First-principles data

Crystal  Symmetry  System  Functional  Remark  Result  observed
beta-InSe  -  -  r2SCAN+D3(BJ)  without LO-TO splitting  top zone-centre optical mode 228 cm-1  highest zone-centre phonon 227 cm⁻¹ (micro-Raman at room temperature)
In5AlP4As2  P3m1, #156  -  hybrid DFT (HSE06)  doubtful: it includes the strain energy of another functional's geometry  E_f -0.4 eV atom⁻¹  -
Sr3MgO4  Pm-3m, #221  -  DFT (r2SCAN)  -  E_f -2.8 eV atom⁻¹  -
CuH  P6_3mc, #186  -2.4% biaxial strain parallel to (0001)  DFT-PBEsol  -  (0001) out-of-plane strain 2.742 %  -
MnAu3In  P2_1/m, #11  -  SevenNet-0 (machine-learned potential)  -  E_f -0.1 eV atom⁻¹  -
In2PbFeCl6  R-3, #148  uniaxially strained by -2.4% along [11-20]  DFT (r2SCAN)  -  largest local spin magnetic moment μ_spin 3.451 μB  -
Ag7Bi3  C2/m, #12  using the Ag7In3 cell parameters  hybrid DFT (HSE06)  -  DOS within ~0.2 eV of EF 0.279 states/eV per atom  -
LaYO3  P-6m2  +0.8% biaxial strain in the (0001) plane  hybrid DFT (HSE06)  -  (0001) out-of-plane strain -0.217 %  -
ScPt5As  P4/mmm, #123  -  DFT-PBEsol  -  average volume per atom 16 Å^3/atom  -
Na2AlBO4  I-4, #82  -  DFT-PBEsol  -  a-axis length 4.870 Å; lattice parameter c 7.005 Å; ρ_calc 2.953 g/cc; mean NN distance 1.742 Å  -
phenacite-type Ge3N4  -  shear strain of +3.6% between the [1-100] and [11-20] directions  hybrid DFT (HSE06)  -  calculated minimum direct energy gap 3.805 eV; ΔE vs. the undeformed cell 4.032 meV atom⁻¹; shear stress τ 2.920 GPa  -
BaNiCl6  R-3m, #166  -  M06-SX  -  calculated minimum direct energy gap 1.529 eV; median energy of optical excitations 3.823 eV  -
CeGd2In3  P4/mmm, #123  -  hybrid DFT (HSE06)  -  magnetic moment 2.8 Bohr magnetons per atom  -
D022 VPt3  I4/mmm, #139  -1.2% biaxial strain parallel to (001)  DFT-PBEsol  -  magnetic moment 0.1 Bohr magnetons per atom  unstrained VPt3 (I4/mmm): saturation moment per atom 0.025 μB (4.2 K, high-field magnetization to 150 kOe)
AuGe4  P3_121, #152  -  DFT (r2SCAN)  -  E_f 0.3 eV atom⁻¹  -
CsScH2P2O8  P21/c  -  vdW-DF-C09  doubtful  hole effective mass mh* harmonically averaged over directions 2.977 m₀  -